{"formula": "iron boride (Fe3B)", "sg": "Pnma", "case": "ε_biax = -1% in the (010) plane", "xc": "PBEsol+DMFT", "largest lasting moment of a d shell in the paramagnet [μB]": 1.177, "largest instantaneous moment of a d shell [μB]": 2.065, "mass enhancement of the quasiparticles": 2.268}
{"formula": "PdF2-type NiF2", "sg": "Pa-3", "case": "spins up-up-down-down", "xc": "WC", "net magnetic moment [μB/atom]": 0.00}
{"formula": "ordered Hf0.5Ti0.5Te2", "sg": "C2/m", "xc": "rev-vdW-DF2", "density of states within about 0.2 eV of the Fermi level [states/eV per atom]": 0.396}
{"formula": "zirconium gold fluoride (ZrAuF6)", "sg": "Fm-3m", "xc": "DFT (LDA)", "remark": "doubtful: it includes the strain energy of another functional's geometry", "formation energy [eV/atom]": -2.67}
{"formula": "Ge3Cl4Br2", "sg": "P-3m1", "case": "on the lattice of Sn3Cl4Br2", "xc": "HSEsol", "theoretical band gap [eV]": 2.82}
{"formula": "potassium gadolinium telluride (KGdTe2)", "sg": "R-3m", "xc": "PBEsol+SOC", "net magnetic moment [μB/atom]": 1.74}
{"formula": "Si13C", "sg": "Imm2", "case": "at 5 GPa", "xc": "GAM", "volume [Å³/atom]": 17.5}
{"formula": "Hg3HfSe2Br6", "sg": "P21/c", "xc": "r2SCAN50", "theoretical band gap [eV]": 5.69}
{"formula": "TiSe2", "sg": "R-3m", "case": "at 2 GPa", "xc": "rMS-RPBEl", "theoretical band gap [eV]": 0.00, "measured": "TiSe2 (1T, normal state (1x1x1), P-3m1) at ambient pressure: band gap = 0.07 eV (300 K, earlier equilibrium experiments)"}
{"formula": "intermetallic FeCo3Ni3", "sg": "I4mm", "xc": "DFT-PBEsol", "net magnetic moment [μB/atom]": 1.30}
{"formula": "hexagonal ZrO", "sg": "P-62m", "xc": "DFT-r2SCAN", "volume [Å³/atom]": 12.9, "measured": "ZrO (Fm-3m): volume = 12.33 Å³/atom (diffraction)"}
{"formula": "Zn4MnSe4Te", "sg": "I-4", "xc": "DFT-HSE06", "formation energy [eV/atom]": -0.85}
{"formula": "intermetallic Nb3Mn5Co3Al", "sg": "P3m1", "xc": "PET-OMat-S (machine-learned potential)", "shear modulus (Hill average) [GPa]": 79.73, "Young's modulus (Hill average) [GPa]": 210.3, "elastic constant C11 [GPa]": 306.6, "elastic constant C12 [GPa]": 136.2, "elastic constant C13 [GPa]": 131.4, "elastic constant C33 [GPa]": 327.2}
{"formula": "Zr2SnS2Se4", "sg": "P3m1", "xc": "r2SCAN+D3(BJ)", "volume [Å³/atom]": 24.8}
{"formula": "intermetallic Pd4CuIn", "sg": "F-43m", "xc": "DFT-r2SCAN", "remark": "without LO-TO splitting", "highest zone-center phonon frequency [cm-1]": 338}
{"formula": "FeSi2", "sg": "Fm-3m", "case": "+4.5% shear strain between [110] and [001]", "xc": "DFT-HSE06", "theoretical band gap [eV]": 0.00, "measured": "unstrained FeSi2 (beta (orthorhombic), Cmce): band gap = 0.81 eV (single crystal, 4 K, optical transmission)"}
{"formula": "lithium silver tantalum selenide (LiAg2TaSe4)", "sg": "P222", "xc": "DFT-HSE06", "theoretical band gap [eV]": 2.08}
{"formula": "B20 RuSi", "case": "ε_biax = +1.5% in the (111) plane", "xc": "DFT-HSE06", "theoretical smallest direct gap [eV]": 0.858, "measured": "unstrained RuSi (P213): band gap = 0.31 eV (activated resistivity)"}
{"formula": "tantalum rhodium gold antimonide (Ta12RhAuSb2)", "sg": "Pmm2", "case": "biaxially strained by +1.6% in the (001) plane, cell otherwise fixed", "xc": "MS-B86bl", "density of states within about 0.4 eV of the Fermi level [states/eV per atom]": 0.833}
{"formula": "cesium manganese iodide (Cs2MnI6)", "sg": "Fm-3m", "xc": "vdW-DF2", "remark": "doubtful: it includes the strain energy of another functional's geometry", "formation energy [eV/atom]": -1.41}
{"formula": "C18H12N4", "sg": "P-1", "xc": "non-SCC DFTB+LJ (tight binding)", "remark": "doubtful", "mean electron effective mass [m_e]": 6.83}
{"formula": "iron cobalt silicide (FeCoSi)", "sg": "Pnma", "case": "under 5 GPa", "xc": "DFT-PBEsol", "lattice constant a [Å]": 4.787, "lattice constant b [Å]": 3.654, "lattice constant c [Å]": 6.944, "density [g/cm³]": 7.813, "mean distance to the nearest neighbour [Å]": 2.272, "shortest distance from Si to its first shell of neighbours [Å]": 2.259, "measured": "FeCoSi (Pnma): a = 4.942, b = 3.776, c = 7.172 Å (powder, Guinier X-ray diffraction, on the paper's own axes)"}
{"formula": "C16H8F6O6S2", "sg": "P-1", "case": "at 0.5 GPa", "xc": "DFT (LDA)", "remark": "doubtful", "hole mass (harmonic mean over directions) [m_e]": 3.107}
{"formula": "SbSO", "sg": "I4/mmm", "xc": "SevenNet-0 (machine-learned potential)", "volume [Å³/atom]": 17.7}